Calculated properties

| crystal | symmetry | case | method | remark | result | experiment |
|---|---|---|---|---|---|---|
| stannite Cu2HgGeTe4 | I-42m | - | r²SCAN | - | atomic volume 28.7 Å³/atom | - |
| La2Te3 | R-3c, #167 | - | PBEsol | - | harmonic average of the effective mass of holes over crystal directions 0.537 mₑ; shear modulus (VRH average) 7.25 GPa; VRH Young's modulus 20.54 GPa; second-order elastic constant C11 55.34 GPa; second-order elastic constant C12 44.30 GPa | - |
| ZrHf3C4 | Cmmm | on the lattice of ZrTa3C4 | r²SCAN | - | electronic DOS in a window of about ±0.2 eV centered on the Fermi energy 0.121 states/eV per atom | - |
| SrMg3Ge2 | Pn-3m, #224 | - | PET-OMAD-S (machine-learned potential) | - | atomic volume 25.8 Å³/atom | - |
| Ga4AlP4Sb | Imm2, #44 | (001) in-plane biaxial strain of -1% | PBEsol | - | atomic volume 21.4 Å³/atom | - |
| Li3TaO4 | C2/m, #12 | - | MACE-MPA-0 (machine-learned potential) | - | atomic volume 9.7 Å³/atom | Li3TaO4 (C2/c): volume 9.43 Å³/atom (293 K, diffraction) |
| CdTiSeO6 | P312, #149 | lattice fixed to that of CdTiTeO6 | LDA | - | theoretical minimum vertical band gap 1.387 eV | - |
| MgPdAu6 | I4/mmm, #139 | - | TM | - | electronic DOS in a window of about ±0.2 eV centered on the Fermi energy 0.320 states/eV per atom | - |
| Cd3Zn2S4Se | R3m, #160 | - | Stillinger-Weber (force field) | without LO-TO splitting | highest phonon wavenumber at q = 0 (without LO–TO splitting) 444 cm-1 | - |
| Mg2PbSiSb4 | I-4, #82 | - | PET-MAD-S 1.6+D3(BJ) (machine-learned potential) | - | lowest q = 0 optical phonon frequency ν_opt (minus sign if imaginary) 41.58 cm-1 | - |
| SrZn2P2 | I4/mmm, #139 | - | r²SCAN | - | average electron effective mass 0.27 mₑ | - |
| CaCuO2 | P4/mmm, #123 | - | PBEsol | - | lowest q = 0 optical phonon frequency ν_opt (minus sign if imaginary) 114.6 cm-1 | - |